According to HSE12s, Ga3Al4P3As4 in R3m has a calculated band gap of 1.88 eV.
According to PBEsol, tetragonal Rb2PoI6 in I4/m, No. 87 (remark: without LO-TO splitting) has a maximum zone-center phonon frequency (no LO-TO splitting) of 139 cm-1.
According to revTPSS, CaSbO2Cl in P21/m (+1% biaxial strain in the (001) plane) has a calculated band gap of 3.44 eV.
According to r2SCAN, monoclinic YAgSe2 in C2/m, No. 12 has a m_h* (harmonic average over directions) of 0.396 m_e and an ω_max(Γ) of the simulation cell of 203.6 cm-1.
At the PET-MAD-S 1.6 (machine-learned potential) level, tetragonal Zn2SnSiAs4 in I-4, No. 82 shows a volume of 23.3 Å³ per atom.
According to PBEsol, rhombohedral BaRhAu2 in R-3m, No. 166 has a formation enthalpy of -0.29 eV per atom.
According to PBEsol, 4H-Ag in P63/mmc (-2.4% uniaxial strain along [11-20]) (remark: without LO-TO splitting) has a maximum zone-center phonon frequency (no LO-TO splitting) of 179 cm-1.
At the r2SCAN level, monoclinic AgPbBr3 in Pm, No. 6 ((001) in-plane biaxial strain of -1.2%) shows a calculated band gap of 2.74 eV.
At the PBEsol level, D019 MoIr3 shows a ρ_ph(300 K) in the ab plane of 13.70 μΩ·cm, a ρ_ph(300 K) along c of 13.38 μΩ·cm, an electron-phonon coupling constant λ of 0.369 and an electron MFP at 300 K of 7.777 nm.
At the PBEsol level, monoclinic ScIn2AlO6 in C2/m, No. 12 shows a formation enthalpy of -2.43 eV per atom.
According to PET-OMat-S (machine-learned potential), Na2InBiIBr5 in P1 has a formation enthalpy of -1.15 eV per atom.
According to PET-MAD-S 1.6 (machine-learned potential), tetragonal AlB4N5 in I-4m2, No. 119 has a modulus of rigidity (Hill average) of 273.9 GPa, a polycrystalline Young's modulus (Hill) of 637.9 GPa, a c11 of 748.5 GPa, a c12 of 18.54 GPa, a c13 of 167.4 GPa and a c33 of 651.9 GPa.
According to LDA, MgBi2 in I4122 has a lowest optical phonon frequency at Γ (imaginary shown as negative) of 22.08 cm-1.
According to PBEsol, tetragonal LaPtSn2Si in I4mm, No. 107 has a formation enthalpy of -0.74 eV per atom.
At the LDA level, orthorhombic HgCd3Te4 in Amm2, No. 38 shows a volume of 33.6 Å³ per atom.
As measured, PtMn (P4/mmm) has a volume of 14.66 Å³/atom (diffraction). At the r2SCAN level, cubic PtMn in Pm-3m, No. 221 (remark: not the ground state) shows a volume of 15.1 Å³ per atom.
According to LDA, LiAuMoO4 in I-4 (remark: doubtful: it relaxed to a cell whose proportions differ from the given one's by over 8%) has a m_h* (harmonic average over directions) of 3.602 m_e.
According to r2SCAN, tetragonal TiGa2Al in I4/mmm, No. 139 has a ρ(300 K) of 11.9 μΩ·cm.
According to PBEsol, tetragonal Pd2GaSi in P4/mmm, No. 123 has a volume of 14.1 Å³ per atom.
At the r2SCAN level, rhombohedral W4Nb3 in R3m, No. 160 shows a ρ(300 K) of 5.7 μΩ·cm.
At the r2SCAN+rVV10 level, CaSn2Pb2S5 in Imm2 shows a conduction-band effective mass of 0.24 m_e.
According to HSE06, cubic TaNb6Pd in Pm-3, No. 200 (remark: without LO-TO splitting) has a maximum zone-center phonon frequency (no LO-TO splitting) of 250 cm-1.
According to PET-OMat-S (machine-learned potential), stannite Cu2HgSiTe4 in I-42m, No. 121 ([100] axis strained uniaxially by -0.8%) has an E_strain of 0.166 meV/atom and a uniaxial stress (tension positive) of -0.240 GPa.
According to PBEsol, tetragonal Ti3Ru2Au in P4/mmm, No. 123 (remark: without LO-TO splitting) has a maximum zone-center phonon frequency (no LO-TO splitting) of 317 cm-1.